Simulation summary

According to PBEsol, ordered GaP0.5Sb0.5 (P-4m2, no. 115) (remark: without LO-TO splitting) has a highest zone-center phonon of 323 cm-1. At the PET-MAD-S 1.6+D3(BJ) (machine-learned potential) level, In4Se3S (R3m) (at 1.5 GPa) (remark: without LO-TO splitting) shows a highest zone-center phonon of 284 cm-1. According to r²SCAN, ordered Ge0.5Si0.5C (R3m, no. 160) ([0001] axis strained uniaxially by -0.5%) (remark: without LO-TO splitting) has a highest zone-center phonon of 910 cm-1. According to LDA, PdSe2 (P21/c) (+2% biaxial strain in the (001) plane, other dimensions held) (remark: without LO-TO splitting) has a highest zone-center phonon of 239 cm-1. In the lab, unstrained PdSe2 (orthorhombic puckered pentagonal layered, Pbca) shows a highest zone-centre phonon of 271.5 cm⁻¹ (300 K, Raman). At the PBEsol level, Hf1 O6 Pb1 Sc2 (R3, no. 146) (remark: without LO-TO splitting) shows a highest zone-center phonon of 661 cm-1. According to r²SCAN, Au2 Pt3 (P-3m1, no. 164) (ε_biax = +2% in the (11-20) plane) (remark: without LO-TO splitting) has a highest zone-center phonon of 140 cm-1. According to SevenNet-l3i5 (machine-learned potential), LiIBr2 (R-3m) (remark: without LO-TO splitting) has a highest zone-center phonon of 216 cm-1. At the PET-OMAD-S (machine-learned potential) level, Mo2 Ti1 (Cmcm, no. 63) (remark: without LO-TO splitting) shows a highest zone-center phonon of 284 cm-1. According to SOGGA, ordered Rb0.5K0.5Br (Fm-3m, no. 225) (lattice fixed to that of RbKCl2) (remark: without LO-TO splitting) has a highest zone-center phonon of 123 cm-1. At the HSE06+D3(BJ) level, F2 S2 Sb1 Sc1 (Pmn2_1, no. 31) (remark: without LO-TO splitting) shows a highest zone-center phonon of 564 cm-1. According to PET-OMAD-S (machine-learned potential), Mg2Y3Sc (P4/mmm) (remark: without LO-TO splitting) has a highest zone-center phonon of 218 cm-1. According to r²SCAN, Cd1 Cu2 Ge1 Se1 Te3 (Cm, no. 8) (biaxially strained by +1.5% in the (001) plane, cell otherwise fixed) (remark: without LO-TO splitting) has a highest zone-center phonon of 224 cm-1.